In the lab, V2O5 (Pmmn) shows a band gap of 2.1 eV. HSE06 predicts that V2O5 (P-1) has a computed width of the largest electronic gap close to EF of 3.233 eV and a computed HOMO-LUMO energy gap ΔEHL of 3.233 eV.
r2SCANh predicts that a Hg dopant on a Zn site (site 4 of 4) in MgCdZn4Te6 (P3m1) (1-in-12 replacement) has a computed width of the largest electronic gap close to EF of 1.867 eV and a computed HOMO-LUMO energy gap ΔEHL of 1.867 eV.
Measurements on undoped MoO3 (orthorhombic layered, Pnma) find a band gap of 3.0 eV. r2SCANh predicts that a Ni dopant on a Mo site (site 1 of 2) in beta′-MoO3 (1-in-8 replacement) has a computed width of the largest electronic gap close to EF of 1.752 eV, a computed HOMO-LUMO energy gap ΔEHL of 1.752 eV, a net spin magnetisation per cell of 2 Bohr magnetons and a maximum local spin moment of 0.924 Bohr magnetons.
LDA predicts that a Br dopant on a S site (next to 3 Sn) in HfSnS2Se2 (C2/m) (1-in-8 replacement) has a computed width of the largest electronic gap close to EF of 0.323 eV and a computed HOMO-LUMO energy gap ΔEHL of 0.000 eV.
r2SCAN+D3(BJ) predicts that VO3 (C2/m) has a computed width of the largest electronic gap close to EF of 1.667 eV and a computed HOMO-LUMO energy gap ΔEHL of 0.426 eV.
In experiments on Cd0.25Zn0.75O (alloy, P63mc), the band gap is 2.46 eV (film, near-band-edge luminescence). HSE06 predicts that a N dopant on an O site in ordered Cd0.25Zn0.75O (P-43m) (1-in-16 replacement) has a computed width of the largest electronic gap close to EF of 1.549 eV, a computed HOMO-LUMO energy gap ΔEHL of 1.549 eV, a net spin magnetisation per cell of 1 Bohr magnetons and a maximum local spin moment of 0.502 Bohr magnetons.
HSE06 gives a neutral vacant Se site (site 1 of 3) in ordered PbCdS0.5Se1.5 (P1) (32-atom host supercell) a computed width of the largest electronic gap close to EF of 1.379 eV and a computed HOMO-LUMO energy gap ΔEHL of 1.379 eV.
MN12-SX predicts that Sb2S2Te (R3m) has a computed width of the largest electronic gap close to EF of 1.052 eV and a computed HOMO-LUMO energy gap ΔEHL of 1.052 eV.